PET-MAD-S 1.6 (machine-learned potential) predicts that NiZnGa2 [P-3m1, trigonal] (at 2 GPa) has a volume of 15.7 Å3/atom.
SevenNet-0 (machine-learned potential) gives wurtzite gallium phosphide (-0.8% biaxial strain in the (10-10) plane) a volume of 20.7 Å3/atom. In experiments on unstrained GaP (F-43m), the volume is 20.24 Å³/atom (diffraction).